Experimentally, Cu2 La1 (P6/mmm) has a volume of 20.76 Å³/atom (diffraction). Calculations on Cu2 La1 (P6/mmm) with PBE yield a mean atomic volume of 21.0 Å³/atom.
With HSE06@PBE, we obtain for the (11-20) surface of In2AlSb3 (P3m1) (6.8 Å film) an ionization potential (IP) of 4.98 eV.
With PBE, we obtain for Co1 Ni1 Pd2 (P-6m2) a mean atomic volume of 13.4 Å³/atom.
With PBE, we obtain for the Cd_Mg defect (site 2 of 2) in Al1 Mg6 Sn1 (P-6m2) (on 1 of 18 sublattice sites) a substitution energy of 0.04 eV.
With revPBE, we obtain for the (0001) surface of Al3 Cu2 (P-3m1) (5.1 Å thick film) (remark: doubtful: the k-mesh, or the interpolation on it, may be too coarse) an electronic DOS in a window of about ±0.2 eV centered on the Fermi energy of 0.355 states/eV per atom.
Calculations on Ge2 O6 Sn1 (C2) with MACE-MPA-0 (machine-learned potential) yield an enthalpy of formation of -1.70 eV per atom.
With PBE, we obtain for O substituting for N (site 1 of 5) in YSc2In2N5 (Imm2) (1 in 15) a computed largest spacing between adjacent energy levels near the Fermi level of 1.073 eV and a computed ε(lowest unoccupied) − ε(highest occupied) of 0.000 eV.
With PBEsol, we obtain for the Na_Rb⁰ defect in H2 Na1 O2 Rb1 (Pm) (48-atom host supercell, chemical potentials taken from the elemental phases) (remark: doubtful: it includes the strain energy of another functional's geometry) a formation enthalpy of 0.18 eV.
Calculations on a sheet of Nb1 Pd1 Se6 Ta1 (Cm) (2L) with r2SCAN yield an electronic DOS in a window of about ±0.2 eV centered on the Fermi energy of 0.130 states/eV per atom.
Calculations on C1 N2 Nb3 (Amm2) with PBE (remark: doubtful: the average over energy may be far from the value at the Fermi level itself, and can even change the other way) yield an electronic DOS in a window of about ±0.4 eV centered on the Fermi energy of 0.418 states/eV per atom.
Calculations on 3R-MoS2 (ε_biaxial = +1.5%, strain plane (0001)) with HSE06@PBE yield a computed largest spacing between adjacent energy levels near the Fermi level of 1.148 eV and a computed ε(lowest unoccupied) − ε(highest occupied) of 1.148 eV.
Calculations on the Si_Ge⁰ defect in ordered TiSi0.5Ge0.5 (P2/m) (24-atom host supercell) with PBE yield a mean radial shift ⟨Δr⟩ of the defect's first neighbours (negative if inward) of -0.026 angstrom and a maximum atomic displacement in the host lattice of 0.081 angstrom.
Experimentally, HfO2 (phase not stated) has an electron affinity of 2.5 eV. With HSE06@PBE, we obtain for the (100) surface of tetragonal HfO2 (3.6 Å thick film) an E_vac − E_CBM of 1.60 eV.
In the lab, bulk Ga2 S3 (Cc) shows a band gap of 3.4 eV. With HSE06, we obtain for the (100) surface of Ga2 S3 (Imm2) (12.6 Å thick film) a computed minimum direct band gap of 3.090 eV.
Calculations on a neutral Ge vacancy (3-fold site) in SnSi4C3Ge2 (P3m1) (30-atom cell) with r2SCAN yield an electronic DOS in a window of about ±0.4 eV centered on the Fermi energy of 0.134 states/eV per atom.
With RPBE, we obtain for the (11-20) surface of α-GeTe (R3m) (8.4 Å thick film) a computed minimum direct band gap of 0.818 eV.